First-principles data

Experiment gives Sc6RhTe2 (P-62m) a volume of 22.00 Å³/atom (diffraction). Sc$_6$RhTe$_2$ (P$\bar{6}$2m, #189) was studied in SevenNet-l3i5 (machine-learned potential), where its mean atomic volume equals 22 Å³/atom.
Pb$_2$BiTaO$_6$ (Amm2, #38) was studied in GGA-PBEsol, where its ΔH$_f$ equals -1.7 eV/atom.
ZrNbO$_4$ (P2$_1$, #4) was studied in SevenNet-0 (machine-learned potential), where its ΔH$_f$ equals -2.9 eV/atom.
Within revPBE, ordered CsI$_{0.5}$Br$_{0.5}$ (P4/mmm, #123) is found to have a calculated band-gap energy of 3.9 eV.